First-principles data

When rock-salt titanium monoxide is calculated with r2SCAN+rVV10, the formation energy is -2.58 eV per atom. In experiments on it, the formation enthalpy is -519.7 kJ/mol (cubic, 298 K).

We ran r²SCAN on Th2Bi [P4/nmm] and found that its mean atomic volume is 32.5 Å^3/atom.

When MnFe2P [Fm-3m] is calculated with r²SCAN, the formation energy is -0.10 eV per atom.

We ran r2SCAN+rVV10 on MnTiO4 [Cmmm] and found that its calculated density is 4.73 g cm⁻³, its ΔE vs. competing phases is 17 meV atom⁻¹ and its cohesive energy Ec is 6.01 eV per atom.

When EuFe2Si2 [I4/mmm] is calculated with r²SCAN, the modulus of elasticity in shear is 60.2 GPa and the modulus of elasticity is 150 GPa.

We ran r2SCAN+rVV10 on Tl4InS3 [I4/m] and found that its calculated bandgap is 1.03 eV.

When RuAt2 [Fd-3m] is calculated with r²SCAN, the mean atomic volume is 32.7 Å^3/atom.

We ran r²SCAN on MnSnTe2 [I41/amd] and found that its calculated density is 6.21 g cm⁻³ and its cohesive energy Ec is 3.10 eV per atom.

When Ca3SbP [Pm-3m] is calculated with r2SCAN+rVV10, the formation energy is -1.17 eV per atom.

When NiCoPt2O6 [Cmmm] is calculated with HSE06, the magnetic moment per atom is 0.00 Bohr magnetons per atom.

We ran PBEsol against the same mixture on Li2AgF6 [P42/mnm] (compare: mixture) and found that its PBEsol energy relative to the mixture of competing phases is 0.0 meV atom⁻¹.

When Lu3O4Cl [R-3m] is calculated with r²SCAN, the calculated bandgap is 4.79 eV.

When cristobalite-type boron phosphate [I-4] is calculated with DD-RSH-CAM, the calculated bandgap is 12.43 eV.

We ran PBEsol on Li5CSe2 [C2/m] and found that its calculated Eg (direct) is 2.50 eV.

When CoMnFeO4 [P4122] is calculated with r2SCAN+U, the magnetic moment per atom is 0.29 Bohr magnetons per atom.

We ran PBE0 on strontium bromide iodide [P4/nmm] and found that its calculated bandgap is 5.41 eV. In the lab, SrIBr (Pnma) shows an optical gap of 5.7 eV (78 K).

We ran PBE on Be(HF2)2 [I-42d] and found that its calculated density is 1.34 g cm⁻³, its ΔE vs. competing phases is -14 meV atom⁻¹ and its cohesive energy Ec is 4.12 eV per atom.

We ran r²SCAN on BaCe2ZnS5 [I4/mcm] and found that its calculated Eg (direct) is 0.56 eV.

When Cs2CoVF6 [Pmma] is calculated with r²SCAN, the magnetic moment per atom is 0.00 Bohr magnetons per atom.

We ran r2SCAN+rVV10 on NaCuMnTe2 [P3m1] and found that its calculated bandgap is 0.97 eV.

We ran HSE06 on MgPuO2(OH)4·2H2O [P-1] and found that its largest atom-resolved magnetic moment is 1.67 μ_B, its magnetisation μ0M is 0.15 T and its lowest energy among non-FM spin configurations, referenced to FM is 0.0 meV per magnetic atom.

We ran r2SCAN+D4 on (SOBr2)(SO2Cl2) [P1] and found that its mean atomic volume is 24.9 Å^3/atom.

When InIrF6 [R-3] is calculated with r²SCAN, the mean atomic volume is 13.3 Å^3/atom.

When ScFe12 [I4/mmm] is calculated with r²SCAN, the largest atom-resolved magnetic moment is 2.89 μ_B, the magnetisation μ0M is 2.13 T, the absolute DOS spin polarization at EF is 46 % and the lowest energy among non-FM spin configurations, referenced to FM is 186 meV per magnetic atom.